Computed values

[HSEsol] ZnLuAlSe4 [I-4]: computed electronic band gap = 3.32 eV
[evGW@r²SCAN] Cd₃Be₂SSe₄ [I4̄m2, #119]: computed electronic band gap = 2.37 eV
[hybrid DFT (HSE06)] SnFeLaBaO₆ [Pc, #7], in the unit cell of SrLaFeSnO₆: computed electronic band gap = 3.28 eV
[DSH] Sr4SeTe3 [Cmmm], -2.4% uniaxial strain along [100]: computed electronic band gap = 2.87 eV
[hybrid DFT (HSE06)] Rb2Ag2HfTe4 [C2/m]: computed electronic band gap = 0.48 eV
[sX-LDA] CrSb₂Se₆ [R3, #146]: computed electronic band gap = 0.00 eV
[hybrid DFT (HSE06)] CuAlBaTe₂Se [Cmc2₁, #36], in the unit cell of BaScCuTe₂Se: computed electronic band gap = 0.38 eV
[optB86b-vdW] BiPd₅Mn [P4/mmm, #123], uud state: computed electronic band gap = 0.00 eV
[hybrid DFT (HSE06)] ordered Ge₀.₂₅Si₀.₇₅ [P4̄m2, #115]: computed electronic band gap = 1.08 eV
[hybrid DFT (HSE06)] GaSb [F-43m], on the lattice of InSb: computed electronic band gap = 0.00 eV [experimental value: unstrained GaSb (zinc blende, F-43m): band gap = 0.81 eV (0 K, temperature-dependent photoluminescence)]
[B3PW91] ordered In₀.₆₂₅Al₀.₁₂₅Ga₀.₂₅P₀.₁₂₅As₀.₈₇₅ [Pm, #6], under biaxial strain of -3% in the (100) plane: computed electronic band gap = 1.09 eV
[HSE03] Y₄CNS₂ [P2/m, #10], under biaxial strain of -0.8% in the (001) plane: computed electronic band gap = 0.00 eV
[hybrid DFT (HSE06)] Ca2NbO3 [Immm], on the lattice of Ca2VO3 (remark: doubtful: a missing or small moment may come from starting with too little spin, or none): computed electronic band gap = 0.00 eV
[vdW-DF-cx] L21 AlCo₂Ta: computed electronic band gap = 0.00 eV
[DFT (r2SCAN)] Ni₂MgO₃ [C2/m, #12] (remark: doubtful: two programs disagree under PBEsol): computed electronic band gap = 1.50 eV
[MS-PBEl] AlGa₂Ni₄La [R3̄m, #166]: computed electronic band gap = 0.00 eV